When Ge_In in AlInO3 (R3m, rhombohedral) (x_Ge = 25%) is calculated with DFT (r2SCAN), the length of lattice vector a is 3.221 Å, the unit cell dimension c is 17.80 Å, the average bond length at the dopant site (6 nearest neighbors) is 1.961 Å and the ΔV_atom/V_atom is -2.128 %.
We ran PBE+rVV10L on Se_I in a sheet of In2SbI (x_Se = 25%) (remark: doubtful: the moment doesn't fit the electron count, so bands are partly filled on this k-mesh) and found that its calculated widest gap in the density of states around E_F is 0.346 eV and its calculated HOMO-LUMO energy gap ΔE_HL is 0.000 eV.
We ran PET-OMAD-S (machine-learned potential) on the (10-10) surface of wurtzite boron phosphide (film thickness 13.8 Å) and found that its surface energy σ is 1.74 J/m^2.
When the (1 0 0) surface of Ga4Sr (I4/mmm, tetragonal) (film thickness 4.4 Å) is calculated with DFT-PBE, the vacuum work function is 3.82 eV.
In experiments on CdS (P63mc), the electron affinity is 4.5 eV. We ran DFT-PBEsol on the (110) surface of zinc-blende CdS (F-43m) (6.2 Å film) and found that its EA is 4.12 eV.
We ran MACE-MPA-0 (machine-learned potential) on the (1 1 0) surface of B2 ScMg (film thickness 15.1 Å) and found that its surface energy σ is 0.97 J/m^2.
We ran DFT-PBE on TiCo (Pm-3m) (remark: doubtful) and found that its magnetic moment per atom is 0.41 Bohr magnetons per atom.
When F_i^× in calcium thiogallate (CaGa2S4) (Cccm, orthorhombic) (periodic cell with 28 atoms) is calculated with DFT-PBEsol, the maximum host-atom displacement is 0.478 Å.
When the (1 1 0) surface of OsZr (Pm-3m, cubic) (film thickness 9.3 Å) is calculated with DFT-PBE, the density of states within about 0.2 eV of the Fermi energy is 0.779 states/eV per atom.
Measurements on LuVO4 (I41/amd) find a band gap of 3.87 eV (luminescence excitation spectra). When scheelite-type lutetium orthovanadate is calculated with vdW-DF2, the calculated bandgap is 2.53 eV.
When Na3S2O (P3, trigonal) is calculated with DFT-PBEsol (remark: doubtful: the cell is unstable against strain in DFT), the Hill shear modulus is 8.20 GPa, the modulus of elasticity (Hill average) is 22.60 GPa, the Poisson's ratio ν_H in the Hill approximation is 0.378, the longitudinal sound speed in the polycrystalline material is 4.395 km/s, the aggregate shear-wave velocity V_S is 1.946 km/s and the Debye temperature Θ_D from the average sound velocity is 244.8 K.
We ran DFT (LDA) on the (0 1 0) surface of Ti2N2O (Cmc2_1, orthorhombic) (film thickness 6.0 Å) and found that its valence band maximum below the vacuum level is 5.06 eV.
When Cd_Al (site 3 of 3) in zirconium trialuminide (ZrAl3) (C2/m, monoclinic) (site fraction 1/24) is calculated with DFT-PBE, the length of lattice vector a is 5.710 Å, the b-axis length is 5.711 Å, the unit cell dimension c is 9.128 Å, the average bond length at the dopant site (12 nearest neighbors) is 2.960 Å and the ΔV_atom/V_atom is 1.161 %.
We ran DFT-PBE on the (1 1 0) surface of B3 aluminum phosphide (film thickness 9.6 Å) and found that its EA is 4.71 eV.
We ran DFT (r2SCAN) on HfTi3N4 (R-3m) (remark: doubtful: the average over energy may be far from the value at the Fermi level itself, and can even change the other way) and found that its density of states within about 0.4 eV of the Fermi energy is 0.387 states/eV per atom.
When an isolated sheet of Bi3SbTe6 (Pm, monoclinic) (1 layer thick) is calculated with rev-vdW-DF2, the EA is 4.54 eV.
When a (100)-oriented film of lithium iron arsenide (LiFeAs) (roughly 8 Å in thickness, outermost Li sites occupied by Cd) is calculated with DFT-PBEsol, the magnetic moment per atom is 0.63 Bohr magnetons per atom.
We ran DFT-PBEsol on SnTaS2Se2 (Pm, monoclinic) and found that its density of states within about 0.2 eV of the Fermi energy is 0.409 states/eV per atom.
We ran PBE+D3(BJ) on tantalum nickel selenide (Ta2NiSe5) (Cmcm, orthorhombic) and found that its density of states within about 0.4 eV of the Fermi energy is 0.265 states/eV per atom.
We ran SCAN on Sn_Ga (site 2 of 2) in Al3Ga2InN6 (P3m1, trigonal) (site fraction 1/6) (remark: doubtful: it includes the strain energy of another functional's geometry) and found that its substitution energy is 3.31 eV.
We ran PBE+D3(BJ) on an isolated sheet of InAgI4 (P2/m, monoclinic) (3-layer) and found that its EA is 4.99 eV.
When InAu3 (Fmmm, orthorhombic) is calculated with PBE+D3(BJ), the density of states within about 0.4 eV of the Fermi energy is 0.280 states/eV per atom.
We ran PET-OMat-S (machine-learned potential) on Ge2BiSb3Te2Se6 (Cm, monoclinic) and found that its formation energy from the elements is -0.16 eV atom⁻¹.
Measurements on HfN (Fm-3m) find a volume of 11.53 Å³/atom (diffraction). When rock-salt HfN (Fm-3m) is calculated with SCAN, the average volume per atom is 11.4 Å³ per atom.
We ran DFT-PBE on a (111)-oriented film of silver (Ag) (roughly 10 Å in thickness, outermost Ag sites occupied by Au) (remark: doubtful) and found that its vacuum work function is 5.10 eV.
We ran PBE+D3(BJ) on I_Te in 1T-titanium ditelluride (site fraction 1/18) and found that its substitution energy is -0.37 eV.
We ran DFT-PBEsol on v_Ni^× (3-fold site) in Ni20B6Sn3 (Fm-3m, cubic) (periodic cell with 29 atoms) and found that its highest spin moment of any atom is 0.000 μB.
We ran DFT-PBEsol on the (1 0 0) surface of CuBiSeO (P4/nmm, tetragonal) (film thickness 5.9 Å) (remark: doubtful: it includes the strain energy of another functional's geometry) and found that its surface energy σ is 0.60 J/m^2.
When Ni3CoFe2B6 (Amm2, orthorhombic) is calculated with DFT-PBEsol, the length of lattice vector a is 2.997 Å, the b-axis length is 8.541 Å and the unit cell dimension c is 7.263 Å.
We ran MACE-MPA-0 (machine-learned potential) on Hf_Nb in NbTaC (P3m1, trigonal) (site fraction 1/9) and found that its substitution energy is -0.19 eV.
We ran LAK on a sheet of Sb2SeTe2 (R3m) (3 layers) (remark: doubtful) and found that its EA is 3.81 eV.
We ran DFT (LDA) on an isolated sheet of NiFe3I4Br4 (remark: doubtful: it includes the strain energy of another functional's geometry) and found that its ΔE_mix vs. isostructural 2D NiIBr and 2D FeIBr is 4.013 meV atom⁻¹.